| crystal | symmetry | system | lab value | theory | remark | result |
|---|---|---|---|---|---|---|
| TiNbCN | #160 | under 7.5 GPa pressure | - | DFT-HSE06 | - | minimum optical phonon frequency ω_min at the Γ point (imaginary modes negative) 193.0 cm-1 |
| hcp Al | P63/mmc | - | Al (Fm-3m): band gap 0 eV (a metal, no gap) | DFT-PBEsol | - | calculated bandgap energy 0.00 eV |
| Al₅PtTi | #123 | - | - | DFT-r2SCAN | - | D(E) averaged from about 0.2 eV below to about 0.2 eV above EF 0.439 states/eV per atom |
| Rh₉CrTa₂ | #164 | - | - | optB88-vdW | - | magnetic moment 0.12 μB per atom |
| 6H-ZnS | #186 | under 3 GPa pressure | ZnS (10-layer polytype, P63mc) at ambient pressure: volume 19.76 Å³/atom (diffraction) | DFT-r2SCAN | - | V/N 18.9 Å³ per atom |
| Mn3FeNi2 | P4/mmm | - | - | DFT-PBEsol | doubtful: it relaxed to a cell whose proportions differ from the given one's by over 8% | C13 155.7 GPa; C33 234.7 GPa; C44 131.6 GPa; maximum local spin moment 3.394 Bohr magnetons; isotropic Poisson ratio (VRH) 0.321 |
| ZrS3 | P21/m | - | - | r²SCAN+D3(BJ) | - | minimum optical phonon frequency ω_min at the Γ point (imaginary modes negative) 83.45 cm-1 |
| AlPdSb | #216 | using the NiAlSb cell parameters | - | DFT-HSE06 | - | minimum optical phonon frequency ω_min at the Γ point (imaginary modes negative) 227.1 cm-1 |
| PbSnGe₂Si₈ | #1 | - | - | SevenNet-l3i5 (machine-learned potential) | - | V/N 23.6 Å³ per atom |
| MgLaPt2Al2 | P-3m1 | - | - | mBEEF | - | enthalpy of formation -1.09 eV atom⁻¹ |
| NiZnNbMg | #216 | - | - | DFT (LDA) | - | V/N 14.3 Å³ per atom |
| TeO₂ | #26 | - | TeO2 (P43212): highest zone-centre phonon 786 cm⁻¹ (single crystal, 85 K, Raman scattering) | r²SCAN+D3(BJ) | without LO-TO splitting | highest optical phonon frequency at Γ 798 cm-1 |
| cubic perovskite BaMoO3 | Pm-3m | - | - | DFT-PBEsol | - | D(E) averaged from about 0.4 eV below to about 0.4 eV above EF 0.383 states/eV per atom |
| GaAlAu₄Mg₂Ca₂ | #21 | - | - | PET-OMat-S (machine-learned potential) | - | enthalpy of formation -0.64 eV atom⁻¹ |
| SnPb₃STe₃ | #160 | +1% [0001] uniaxial strain | - | PET-OMAD-S (machine-learned potential) | - | minimum optical phonon frequency ω_min at the Γ point (imaginary modes negative) 35.48 cm-1 |
| L12 HfPt3 | Pm-3m | - | - | r²SCAN+SOC | - | D(E) averaged from about 0.4 eV below to about 0.4 eV above EF 0.098 states/eV per atom |
| In₂Cu₄TiZr | #123 | - | - | DFT-r2SCAN | - | enthalpy of formation -0.22 eV atom⁻¹ |
| In₂SSeTe | #11 | - | - | vdW-DF2 | - | V/N 31.8 Å³ per atom |
| TiAuSi2 | P4/mmm | - | - | DFT-HSE06 | doubtful: the cell is unstable against strain in DFT | C11 148.3 GPa; C12 186.9 GPa; C13 103.3 GPa; C33 237.0 GPa; C44 23.80 GPa |
| ZnWTi₂ | #225 | - | - | DFT-r2SCAN | - | V/N 15.5 Å³ per atom |
| LiZnP | P63mc | - | LiZnP (F-43m): highest zone-centre phonon 363 cm⁻¹ (Raman scattering) | PET-OMAD-S (machine-learned potential) | without LO-TO splitting | highest optical phonon frequency at Γ 340 cm-1 |
| ScCoAl5 | P4/mmm | - | - | DFT-PBEsol | - | enthalpy of formation -0.50 eV atom⁻¹ |
| monoclinic LaS₂ | - | - | - | DFT-r2SCAN | - | mean first-shell distance at the S site 2.853 Å |
| Tl₃La₃S₃Te₂Se | #8 | - | - | DFT-PBEsol | - | bulk modulus B 35 GPa |
| Ga₂In₃As₂Sb₃ | #160 | - | - | GAM | without LO-TO splitting | highest optical phonon frequency at Γ 222 cm-1 |
| InZnLaCa | #216 | - | - | r²SCAN+SOC | - | D(E) averaged from about 0.2 eV below to about 0.2 eV above EF 0.441 states/eV per atom; Fermi-surface average of vF 4.730 10⁵ m/s |
| Cu4TiTe4 | I-42m | -0.75% uniaxial strain along [110] | - | HISS+SOC | - | calculated bandgap energy 1.54 eV |
| Cu₃Y₃SiGe₂ | #189 | - | - | DFT-PBEsol | without LO-TO splitting | highest optical phonon frequency at Γ 281 cm-1 |
| Co₄MoZr | #216 | - | - | DFT-r2SCAN | - | V/N 12.5 Å³ per atom |
| AlHf₅N₄ | #87 | under 6 GPa pressure | - | PET-MAD-S 1.6 (machine-learned potential) | - | V/N 12.8 Å³ per atom |
| ThLi₂GeS₄ | #10 | - | - | DFT-r2SCAN | - | electron band mass 0.82 m0 |
| MoSnS₄ | #38 | - | - | optB88-vdW | - | D(E) averaged from about 0.2 eV below to about 0.2 eV above EF 0.496 states/eV per atom |